DFT results

According to PBE+D3, a sheet of Bi2S3 (+1.2% biaxial strain in its plane) has an electron affinity (EA) of 5.40 eV.
According to PET-MAD-S 1.6 (machine-learned potential), Al3Zr2Sc2 (#191) (remark: without LO-TO splitting) has a highest phonon wavenumber at q = 0 (without LO–TO splitting) of 377 cm-1.
At the PBE level, omega-phase Ti shows a lowest optical phonon frequency at Γ (imaginary shown as negative) of 136.3 cm-1.
According to PET-OMat-S (machine-learned potential), Hg8S7Se (#156) has an elastic modulus C44 of 14.39 GPa.
At the PBEsol level, MoW3Se8 (#187) (+1% biaxial strain in the (0001) plane, other dimensions held) shows a calculated E_g^dir of 1.183 eV.
At the PET-MAD-S 1.6 (machine-learned potential) level, Ge3Si3N8 (Pm) (-1.5% uniaxial strain along [010]) shows a strain-induced change in total energy of 3.553 meV atom⁻¹ and an applied uniaxial stress (σ > 0 for tension) of -6.827 GPa.
According to LDA, TiZrHf2O8 (#25) (at 3 GPa) has a cell volume per atom of 10.2 Å³ per atom.
At the LDA level, MgHfOs2C4 (P4mm) (remark: doubtful: it includes the strain energy of another functional's geometry) shows a formation energy from the elements of 0.41 eV per atom.
At the GFN1-xTB (tight binding) level, a sheet of PtZrS2Se2 (+1.5% biaxial strain in its plane) (remark: doubtful: this method may have relaxed the cell to another structure than the given one) shows an electron band mass of 0.66 m0.
At the PBE level, TiVO4 (P-421m) shows a cell volume per atom of 10.3 Å³ per atom.
According to LAK, NbSi2C2Sn (#44) (at 3 GPa) has a DOS within ~0.2 eV of E_F of 0.388 states/eV per atom.
As measured, LaAlO3 (Pm-3m) has a volume of 11.08 Å³/atom (diffraction). According to r²SCAN+D4, LaAlO3 (Imma) has a cell volume per atom of 10.8 Å³ per atom.
At the r²SCAN level, GaBN2 (#160) shows a cell volume per atom of 8.6 Å³ per atom.
According to PBEsol, Fe4Ru4La3B6 (#42) (+3% shear strain between [010] and [100]) has a magnetic moment per atom of 0.16 μB per atom.
At the PET-OMAD-S (machine-learned potential) level, a sheet of NbSSe shows a lowest optical phonon frequency at Γ (imaginary shown as negative) of 157.4 cm-1.
At the MACE-MPA-0 (machine-learned potential) level, SnMnAu2S4 (#121) (remark: without LO-TO splitting) shows a highest phonon wavenumber at q = 0 (without LO–TO splitting) of 267 cm-1.
According to BLYP, Co3Fe3Si2 (#160) (+0.5% biaxial strain in the (0001) plane) has a DOS within ~0.2 eV of E_F of 0.494 states/eV per atom, a degree of spin polarisation around E_F of -14.68 % and a maximum local spin moment of 2.728 μ_B.
According to PET-OMat-S (machine-learned potential), Ni5Pd4Fe2Mn (#99) has a modulus of rigidity (Hill average) of 79.90 GPa, a VRH Young's modulus of 197.2 GPa, an elastic modulus C11 of 197.8 GPa, an elastic modulus C12 of 80.45 GPa, an elastic modulus C13 of 94.36 GPa and an elastic modulus C33 of 177.2 GPa.
According to PET-MAD-S 1.6 (machine-learned potential), HfNbO4 (P-4m2) (-2% biaxial strain in the (001) plane) has a strain-induced change in total energy of 16.09 meV atom⁻¹ and an average in-plane normal stress (+ tensile, − compressive) of -12.29 GPa.
According to vdW-DF-cx, Ga2NAs (Cm) (+1% biaxial strain in the (001) plane) has a DOS within ~0.4 eV of E_F of 0.080 states/eV per atom, a strain-induced change in total energy of 1.546 meV atom⁻¹ and an average in-plane normal stress (+ tensile, − compressive) of 1.515 GPa.
According to PET-OMat-S (machine-learned potential), PdNiGe2 (Pmn21) (remark: without LO-TO splitting) has a highest phonon wavenumber at q = 0 (without LO–TO splitting) of 253 cm-1.
At the PBEsol level, BiP (P63mc) shows a cell volume per atom of 30.4 Å³ per atom.
At the MACE-MPA-0 (machine-learned potential) level, TiHfCaBaO6 (#82) (-4.5% biaxial strain in the (001) plane) shows a strain-induced change in total energy of 50.34 meV atom⁻¹ and an average in-plane normal stress (+ tensile, − compressive) of -14.23 GPa.
At the PBE+U level, NiFeBa3O6 (#167) shows a cell volume per atom of 15.1 Å³ per atom.
At the r²SCAN level, AuBNCl (#156) shows an average Fermi velocity of 1.814 10⁵ m/s.
When TiO2 (anatase, I41/amd) is measured, the smallest direct gap is 3.5 eV. According to HSEsol, TiO2-II has a calculated E_g^dir of 4.138 eV.
Experimentally, unstrained NbC (Fm-3m) has a volume of 11.16 Å³/atom (diffraction). At the MEAM (force field) level, B1 NbC (-0.8% biaxial strain in the (001) plane) shows a cell volume per atom of 11.7 Å³ per atom.
Experimentally, CdTe (F-43m) at ambient pressure has a volume of 34.01 Å³/atom (diffraction). At the SevenNet-l3i5 (machine-learned potential) level, zinc blende CdTe (at 2 GPa) shows a cell volume per atom of 34.6 Å³ per atom.
Experimentally, SnCs2Cl6 (Fm-3m) has a volume of 30.78 Å³/atom (diffraction). According to PET-MAD-S 1.6 (machine-learned potential), vacancy-ordered double perovskite SnCs2Cl6 has a cell volume per atom of 31.9 Å³ per atom.
According to PBE, YbMg2SbBi (#156) (-0.75% uniaxial strain along [0001]) (remark: without LO-TO splitting) has a highest phonon wavenumber at q = 0 (without LO–TO splitting) of 226 cm-1.
According to PBEsol, HfTaSi (Pnma) has a D_calc of 12.47 g/cm³, a mean nearest-neighbour distance of 2.628 Å, a lattice parameter a of 6.909 Å, a lattice parameter b of 3.573 Å, a c-axis lattice parameter of 8.363 Å and a mean bond length between the Ta site and its 6 nearest neighbours of 2.668 Å.
As measured, ZnSiO3 (phase not stated) has a formation enthalpy of -1262 kJ/mol. At the SevenNet-l3i5 (machine-learned potential) level, ZnSiO3 (#31) shows a formation energy from the elements of -2.08 eV per atom.